PBEsol predicts that cubic K3PCl6 in Fm-3m has a hole mass (harmonic mean over directions) of 1.355 m_e. PBE+U predicts that monoclinic Rb3AgMnO4 in C2/c has a net moment of 0.00 μB per atom. PBE+D3 gives rhombohedral GaBAsSb in R3m a hole mass (harmonic mean over directions) of 0.138 m_e, a shear modulus (Hill average) of 57.25 GPa, a Young's modulus (Hill average) of 137.1 GPa, an elastic constant C11 of 156.5 GPa and an elastic constant C12 of 34.44 GPa. r2SCAN+D3(BJ) predicts that trigonal VReSTe3 in P3m1 (at 3 GPa) has a lattice constant a of 3.402 Å, a lattice constant c of 12.69 Å, a density of 8.511 g/cm³, a mean distance to the nearest neighbour of 2.566 Å, a shortest distance from V to its first shell of neighbours of 2.346 Å and a longest distance from V to its first shell of neighbours of 2.346 Å. r²SCAN predicts that cubic ordered GaSb0.25As0.75 in P-43m has a Poisson's ratio (Hill average) of 0.234, a Vickers hardness (empirical estimate) of 6.533 GPa, a longitudinal speed of sound in a polycrystal of 4.823 km/s, a transverse speed of sound in a polycrystal of 2.841 km/s and an elastic Debye temperature of 324.0 K. PBEsol gives CrTiCN in P4/mmm a net moment of 0.30 μB per atom. PET-OMat-S (machine-learned potential) predicts that triclinic Mg2Zn2Si4P3N5 in P1 (+2% uniaxial strain along [100], other dimensions held) has an energy relative to the unstrained cell of 4.712 meV/atom and a uniaxial stress, positive in tension of 5.427 GPa. PBEsol gives tetragonal HfCrFe2 in P4/mmm (-1.2% uniaxial strain along [001]) a theoretical band gap of 0.00 eV. LDA gives Mn9InGa2 in P-62m a density of states within about 0.4 eV of the Fermi level of 1.183 states/eV per atom, a spin polarisation near the Fermi level of -11.01 % and a largest spin moment on one atom of 0.682 μB. MACE-MPA-0+D3(BJ) (machine-learned potential) predicts that In3GaP4 in P-4m2 (-1.6% biaxial strain in the (001) plane) has a volume of 24.1 Å³ per atom. r²SCAN gives cubic K2SrNiN6O12 in Fm-3 a largest spin moment on one atom of 1.477 μB. r2SCAN+D3(BJ) predicts that Mg2GeO4 in P-3m1 (+1.6% uniaxial strain along [11-20], other dimensions held) has a mean electron mass of 0.39 electron masses. PBEsol gives hexagonal ErPt5 in P6/mmm (-1.6% uniaxial strain along [11-20]) a net moment of 0.43 μB per atom. PET-OMat-S (machine-learned potential) predicts that orthorhombic Fe3Pt4Ni5 in Amm2 (+1.5% biaxial strain in the (010) plane) has an energy relative to the unstrained cell of 6.081 meV/atom and a mean in-plane stress, positive in tension of 4.978 GPa. PBE predicts that 27R-SiC in R3m (+3.6% uniaxial strain along [1-100]) has a theoretical smallest direct gap of 3.063 eV. Experimentally, unstrained SiC (3C, F-43m) has a smallest direct gap of 6.0 eV (298 K). PET-OMat-S (machine-learned potential) predicts that NbCo2 in Fd-3m (-1% biaxial strain in the (111) plane) has a volume of 12.5 Å³ per atom. In the lab, unstrained NbCo2 (Fd-3m) shows a volume of 12.95 Å³/atom (diffraction). PBE predicts that trigonal Hf2W2AlC3 in P-3m1 (+3% biaxial strain in the (0001) plane) has a density of states within about 0.4 eV of the Fermi level of 0.334 states/eV per atom, an energy relative to the unstrained cell of 30.00 meV/atom and a mean in-plane stress, positive in tension of 11.38 GPa. LDA predicts that ZnSc2SiO6 in I4/m (at 8 GPa) has a lattice constant a of 5.033 Å, a lattice constant c of 7.115 Å, a density of 5.149 g/cm³, a mean distance to the nearest neighbour of 1.821 Å, a shortest distance from O to its first shell of neighbours of 1.688 Å and a longest distance from O to its first shell of neighbours of 1.870 Å. optB88-vdW predicts that CdMgTe2 in P3m1 has a mean electron mass of 0.09 electron masses. vdW-DF-cx gives monoclinic PtMoSe2Te2 in Pm a volume of 23.7 Å³ per atom. r²SCAN predicts that YTaO4 in Cmc21 (at 10 GPa) has a volume of 12.2 Å³ per atom. When YTaO4 (P2/c) at ambient pressure is measured, the volume is 12.21 Å³/atom (diffraction). PBE gives tetragonal HfNbCN in P4/mmm a lattice constant a of 3.184 Å, a lattice constant c of 4.552 Å, a density of 10.70 g/cm³ and a mean distance to the nearest neighbour of 2.251 Å. MACE-MPA-0 (machine-learned potential) predicts that CdZn5O6 in P3m1 has a shear modulus (Hill average) of 33.52 GPa, a Young's modulus (Hill average) of 91.86 GPa, an elastic constant C11 of 162.7 GPa, an elastic constant C12 of 95.13 GPa, an elastic constant C13 of 87.86 GPa and an elastic constant C33 of 196.9 GPa. PBE gives Mg3Y2As4 in P-43m (+1.5% biaxial strain in the (001) plane, other dimensions held) (remark: without LO-TO splitting) a top optical phonon of 297 cm⁻¹.